First-principles data

GGA-PBEsol run on FePd (C2/m) finished: net magnetic moment = 1.6 μB/atom; vs experimental value: FePd (alloy, Fm-3m): saturation moment per atom = 1.685 μB (magnetic induction)
HSE run on CoMo5Ti2 (Pmmm) finished: net magnetic moment = 0.1 μB/atom